DFT results

Sr8RuRh3 (Pm-3m, No. 221) by MACE-MPA-0 (machine-learned potential) -> atomic volume 33.7 Å³ per atom
NaScS2 (P-3m1, No. 164) by TASK -> theoretical min. direct gap 3.298 eV
tetragonal BaNi2As2 (I4/mmm, No. 139) by GGA-PBEsol -> ρλ product along [001] 22.53 10⁻¹⁶ Ω m²
ZnSiN2 (R3m, No. 160), pressurized to 10 GPa by SevenNet-l3i5+D3(BJ) (machine-learned potential) -> atomic volume 10.0 Å³ per atom
TaWV2S8 (Pmm2, No. 25), (010) biaxial strain, ε = +0.8% by HSEsol -> theoretical band gap 0.00 eV
W2TaSi6 (Fmmm) by r²SCAN+SOC -> density of states N(E) averaged over approximately EF ± 0.2 eV 0.246 states/eV per atom
NaBO2 (I-42d, No. 122) by GGA-PBEsol (remark: doubtful) -> harmonic mean of the directional hole effective masses 1.715 m₀
NaCl-type BaTe by GGA-PBEsol -> average electron effective mass 0.34 m₀
Mg2Hg4Se3S3 (P1, No. 1) by HSE06 -> E_form -0.69 eV atom⁻¹
In3GaN3Sb (R3m) by GGA-PBEsol -> lowest optical-branch frequency at the BZ center (negative for an imaginary mode) 37.49 cm⁻¹
MgCd3S2Se2 (R3m, No. 160) by r²SCAN+D3(BJ)-ATM -> harmonic mean of the directional hole effective masses 0.384 m₀
LaCoO3 (R-3c) by r²SCAN+rVV10 -> E_form -2.63 eV atom⁻¹ [measured: formation enthalpy = -1232 kJ/mol (powder, 298.15 K, acid solution calorimetry)]
CuGaSeTe (I2_12_12_1, No. 24), (100) biaxial strain, ε = +1.6% by r²SCAN+rVV10+SOC -> theoretical band gap 0.34 eV [measured: CuGaSeTe (I-42d): band gap = 1.5 eV (film, optical transmittance and reflectance)]
In2Ga3P4Sb (R3m, No. 160), (0001) biaxial strain, ε = -1.6% by HSE06 -> atomic volume 23.6 Å³ per atom
Sc4PAsBi2 (P2/m) by r²SCAN-L -> density of states N(E) averaged over approximately EF ± 0.2 eV 0.237 states/eV per atom
L12 ZnPt3 (Pm-3m, No. 221) by r²SCAN+SOC -> theoretical band gap 0.00 eV
LuSbSe (I4/mmm, No. 139) by r²SCAN -> theoretical band gap 0.00 eV
Sc2InN3 (P-3m1, No. 164) by r²SCAN -> atomic volume 11.9 Å³ per atom
ilmenite-type ZnTiO3 (R-3), +0.75% uniaxial strain along [0001] by LDA -> E_strain 0.307 meV per atom, axial stress under uniaxial loading (tensile positive) 1.641 GPa
Ba2TaSnO6 (P4/mmm, No. 123), -0.75% axial strain in the [110] direction by HSE06 -> atomic volume 14.4 Å³ per atom
TiAuB (Cmcm, No. 63), constrained to the TiCuB lattice by r²SCAN -> avg. NN distance rNN 2.042 Å, average Au-site bond length (10 nearest neighbors) 2.626 Å
InAl2P2As (I-4m2, No. 119), (110) biaxial strain, ε = -3% by LDA -> theoretical min. direct gap 1.474 eV
hexagonal Mn3Ge (P6_3/mmc, No. 194) by HISS (remark: doubtful) -> atomic volume 17.2 Å³ per atom
TiWCoCu (Pmmm, No. 47), -1% axial strain in the [001] direction by MACE-MPA-0 (machine-learned potential) -> E_strain 0.381 meV per atom, axial stress under uniaxial loading (tensile positive) -0.904 GPa
L12 MnNi3, -1% axial strain in the [001] direction by PET-OMat-S (machine-learned potential) -> E_strain 0.505 meV per atom, axial stress under uniaxial loading (tensile positive) -1.396 GPa
Cr2Ir (Fd-3m, No. 227) by HSE06 -> density of states N(E) averaged over approximately EF ± 0.2 eV 0.428 states/eV per atom
Cr3MnAl2 (P4mm, No. 99) by LDA -> density of states N(E) averaged over approximately EF ± 0.2 eV 0.667 states/eV per atom
NbTa2Mo (Fm-3m), on the lattice of NbW2Mo by GGA-PBEsol -> resistivity ρ at 300 K 7.7 μΩ·cm
K3AlP2 (Ibam, No. 72), (001) biaxial strain, ε = +0.8% by vdW-DF-cx -> theoretical min. direct gap 0.993 eV
Zn2SnGeN4 (I-4) by LDA -> atomic volume 11.9 Å³ per atom
Cs2CaH2F2 (I4/mmm, No. 139) by GGA-PBEsol (remark: without LO-TO splitting) -> highest Γ-point phonon frequency 915 cm⁻¹
InGa5P6 (P3m1, No. 156) by r²SCAN -> lowest optical-branch frequency at the BZ center (negative for an imaginary mode) 45.21 cm⁻¹